## RbLu2O2F3 in Cmmm
r2SCAN results
remark: without LO-TO splitting
highest Γ-point phonon frequency: 504 cm⁻¹

## monoclinic silver iodide in Cm, No. 8
r2SCAN results
remark: without LO-TO splitting
highest Γ-point phonon frequency: 140 cm⁻¹
measured: AgI (P63mc): highest zone-centre phonon 112 cm⁻¹ (nanostructure, Raman scattering)

## orthorhombic potassium thioantimonate
r2SCAN results
remark: without LO-TO splitting
highest Γ-point phonon frequency: 378 cm⁻¹
measured: highest zone-centre phonon 390 cm⁻¹ (powder, Raman)

## hexagonal NaPd$_2$S$_3$ in P6$_3$mc, No. 186
r²SCAN+rVV10 results
remark: without LO-TO splitting
highest Γ-point phonon frequency: 338 cm⁻¹

## rhombohedral lead scandium antimonate in R3, No. 146
r2SCAN results
remark: without LO-TO splitting
highest Γ-point phonon frequency: 765 cm⁻¹

## Re3SnAs6 in Cmce
r²SCAN+rVV10 results
remark: without LO-TO splitting
highest Γ-point phonon frequency: 281 cm⁻¹

## filled beta-cristobalite-type CsTaN$_2$
r2SCAN results
remark: without LO-TO splitting
highest Γ-point phonon frequency: 1123 cm⁻¹

## triclinic KNbMoO$_6$ in P1, No. 1
r2SCAN results
remark: without LO-TO splitting
highest Γ-point phonon frequency: 957 cm⁻¹